First-principles data

According to GLLB-SC, ZnCd<sub>2</sub>WN<sub>4</sub> (space group Pc) (+1.5% biaxial strain in the (001) plane, other dimensions held) has a calculated E<sub>gap</sub> of 2.47 eV.
In experiments on Zr2CS (P63/mmc), a = 3.409, c = 12.142 Å (303 K, powder X-ray diffraction) and the density is 6.2 g/cm³ (theoretical density from lattice parameters). At the r2SCAN level, Zr2CS MAX phase (space group P63/mmc) shows a unit-cell parameter a of 3.428 Å, a unit-cell parameter c of 12.20 Å, a crystallographic density D<sub>x</sub> of 6.061 g/cm3 and a ⟨d<sub>NN</sub>⟩ of 2.418 Å.
Experimentally, InN (P63mc) has a volume of 15.39 Å³/atom (diffraction). According to WC, rock-salt indium mononitride (space group Fm-3m) has an average volume per atom of 12.8 Å³ per atom.
At the PBEsol level, ordered Ga<sub>0.25</sub>Al<sub>0.75</sub>N (space group Cm) (-0.5% biaxial strain in the (001) plane) shows a largest Al–ligand distance in the first coordination shell of 1.906 Å and a strain component in the direction normal to (001) of 0.356 %.